Calculated properties

Experimentally, PtSi (Pnma) has a formation enthalpy of -120 kJ/mol (298.15 K). According to SevenNet-l3i5 (machine-learned potential), PtSi (I4/mcm) has a formation energy of -0.60 eV per atom.
At the rMS-RPBEl level, a neutral Ti-on-Si antisite (site 3 of 3) in Ti4Si3Ge (P2/m) (32-atom cell, from the pure elements) (remark: doubtful: it includes the strain energy of another functional's geometry) shows a formation energy of 0.69 eV.